Simulation summary

wurtzite aluminium arsenide (P6$_3$mc), -1.5% (0001) biaxial strain by GFN1-xTB (tight binding) => energy relative to the unstrained structure 4.361 meV atom⁻¹, half-trace of the in-plane stress tensor (compression negative) -2.206 GPa
MoSSe (P-6m2), -0.75% (0001) biaxial strain by B3LYP => computed band gap 1.73 eV; vs experiment: MoSSe (Janus 1H monolayer, P3m1): optical gap = 1.75 eV (monolayer, 77 K, photoluminescence)
Sc$_4$Mn$_7$Al (P-3m1), ε_[11-20] = -1%, uniaxial by r²SCAN => average transverse strain 0.354 %
Te$_3$MoO$_{12}$ (R-3), +0.5% (0001) biaxial strain by PBE => CBM effective mass 0.63 m_0